Calculated properties

InCu3O2 (R-3m) by GGA-PBEsol → volume 15.4 Å³ per atom
Ni$_4$SiGeO$_8$ (F$\bar{4}$3m) by GGA-PBEsol → volume 9.5 Å³ per atom
SnPtS$_4$ (Imma) by GGA-PBEsol → volume 21.9 Å³ per atom
Ge3Si (P-4m2) by PET-OMat-S (machine-learned potential) → volume 22.9 Å³ per atom
ordered InSb$_{0.25}$P$_{0.75}$ (P$\bar{4}$3m) by revPBE+D3(BJ) → volume 27.7 Å³ per atom
HfPtSSe$_3$ (Pm) by PBE+D3(BJ) → volume 21.4 Å³ per atom
cubic BaCl$_2$ (Fm$\bar{3}$m) by DFT-LDA → volume 30.3 Å³ per atom [experiment: volume = 32.95 Å³/atom (diffraction)]
ordered Ga$_{0.75}$Al$_{0.25}$N (Pm) by GGA-PBEsol → volume 11.1 Å³ per atom